Simulation summary

hafnium zirconium titanium telluride (HfZrTiTe6) (P312, no. 149) was studied in HSE06+D3(BJ), where its bulk modulus K equals 38 GPa.

Ti2CoAl3 intermetallic (R-3m, no. 166) was studied in HSE06, where its bulk modulus K equals 146 GPa.

Within MACE-MPA-0 (machine-learned potential), scandium magnesium aluminum oxide (ScMg3AlO6) (R3m, no. 160) is found to have a bulk modulus K of 145 GPa.

Within r²SCAN, KNaS2O5 (P21/m, no. 11) is found to have a bulk modulus K of 15 GPa.

La2Ni2Al intermetallic (Immm, no. 71) was studied in GGA-PBEsol, where its bulk modulus K equals 80 GPa.

TaVIn intermetallic (Imma, no. 74) was studied in GGA-PBEsol, where its bulk modulus K equals 169 GPa.

Within PET-OMat-S (machine-learned potential), barium iridium rhodium boride (BaIrRhB2) (I-4m2, no. 119) is found to have a bulk modulus K of 96 GPa.

Within MACE-MPA-0 (machine-learned potential), BiSb3O8 (C2, no. 5) is found to have a bulk modulus K of 74 GPa.

scandium lutetium aluminum oxide (ScLu2AlO6) (C2/m, no. 12) was studied in GGA-PBEsol, where its bulk modulus K equals 183 GPa.

titanium nitride (Ti3N4) (R-3m, no. 166) was studied in PET-OMAD-S (machine-learned potential), where its bulk modulus K equals 227 GPa. Measurements on Ti3N4 (I-43d) find a bulk modulus of 290 GPa (X-ray P-V equation of state in a diamond anvil cell).

KGaSi (P-6m2) was studied in GGA-PBEsol, where its bulk modulus K equals 35 GPa.

CsPN2 (Fd-3m, no. 227) was studied in PET-OMat-S (machine-learned potential), where its bulk modulus K equals 167 GPa.

Within GGA-PBEsol, NbCo2B2 (I4/mmm) is found to have a bulk modulus K of 304 GPa.

ZrAuCuSn intermetallic (Pmmm, no. 47) was studied in PET-OMat-S (machine-learned potential), where its bulk modulus K equals 102 GPa.

NbAu2 intermetallic (Cmcm, no. 63) was studied in GGA-PBEsol, where its bulk modulus K equals 199 GPa.

Within PET-OMAD-S (machine-learned potential), MgTiIrTl intermetallic (F-43m, no. 216) is found to have a bulk modulus K of 142 GPa.

Within MACE-MPA-0+D3(BJ) (machine-learned potential), LiScAlBiO6 (R3, no. 146) is found to have a bulk modulus K of 134 GPa.

Within GGA-PBEsol, SrZn2GaGe (I4mm) is found to have a bulk modulus K of 63 GPa.

Within GGA-PBEsol, RuWP2 (P63/mmc) is found to have a bulk modulus K of 248 GPa.

Within PET-OMat-S (machine-learned potential), zinc aluminum tin arsenide (ZnAl2SnAs4) (I-42m, no. 121) is found to have a bulk modulus K of 59 GPa.

titanium molybdenum nitride (Ti3MoN2) (Imm2, no. 44) was studied in PET-OMat-S (machine-learned potential), where its bulk modulus K equals 180 GPa.

Within GGA-PBEsol, CoIr3Pt8 intermetallic (C2/m, no. 12) is found to have a bulk modulus K of 304 GPa.

Nb4InC2S (P-6m2) was studied in SevenNet-l3i5 (machine-learned potential), where its bulk modulus K equals 154 GPa.

Within GGA-PBEsol, ZrTi5AgIn (Pmm2) is found to have a bulk modulus K of 120 GPa.

Within GGA-PBEsol, Cs2ZnCl2F3 (Cmmm, no. 65) is found to have a bulk modulus K of 30 GPa.

CdHg2ZnTeS3 (Cm) was studied in Stillinger-Weber (force field), where its bulk modulus K equals 67 GPa.

Mo4S3Se3Te2 (P3m1) was studied in rVV10, where its bulk modulus K equals 46 GPa.

scandium indium zirconium boride (ScInZr2B4) (Cmmm, no. 65) was studied in MACE-MPA-0 (machine-learned potential), where its bulk modulus K equals 118 GPa.

Within r²SCAN, titanium platinum silicide (TiPtSi) (F-43m, no. 216) is found to have a bulk modulus K of 180 GPa.

Within SevenNet-l3i5 (machine-learned potential), Li2Cd2PSb (R3m) is found to have a bulk modulus K of 41 GPa.

Within GGA-PBEsol, LuCuSe2 (C2/m) is found to have a bulk modulus K of 59 GPa.

SrLaPt2Zn2 intermetallic (P-3m1, no. 164) was studied in BEEF-vdW, where its bulk modulus K equals 59 GPa.